Computed values

- Sc2GeO5 [C2/c, No. 15]: r2SCAN+rVV10 bulk elastic modulus 157 GPa
- MnWP2 [P6_3/mmc, No. 194]: DFT (r2SCAN) bulk elastic modulus 150 GPa
- La2O2(O2) [C2/m]: r2SCAN+rVV10 bulk elastic modulus 132 GPa
- HgAg2GeTe4 [I-4, No. 82]: DFT (r2SCAN) bulk elastic modulus 43 GPa
- CaC2-type yttrium dicarbide: DFT (PBEsol) bulk elastic modulus 124 GPa
- NbTa2 [Fmmm, No. 69]: DFT (r2SCAN) bulk elastic modulus 194 GPa
- eta-carbide-type Pt2Zr4O: DFT (r2SCAN) bulk elastic modulus 171 GPa
- AlNiTa4 [P4/nbm, No. 125]: DFT (r2SCAN) bulk elastic modulus 203 GPa
- In4SbAs3 [P-43m]: r2SCAN+rVV10 bulk elastic modulus 56 GPa
- CuSbTe [C2/m, No. 12]: r2SCAN+rVV10 bulk elastic modulus 45 GPa
- Ti2ScN3 [P-3m1, No. 164]: DFT (PBEsol) bulk elastic modulus 270 GPa
- perovskite VGdO3: r2SCAN+U bulk elastic modulus 194 GPa
- Ni8MgLaB2 [P6/mmm, No. 191]: DFT (r2SCAN) bulk elastic modulus 162 GPa
- BiCa2K3O6 [C2/m, No. 12]: DFT (r2SCAN) bulk elastic modulus 75 GPa
- chalcopyrite magnesium germanium phosphide: DFT (r2SCAN) bulk elastic modulus 71 GPa
- vanadium dioxide(M1): r2SCAN+U+rVV10 bulk elastic modulus 224 GPa [experimental value: bulk modulus = 213 GPa (monoclinic M1, 300 K, high-pressure powder XRD)]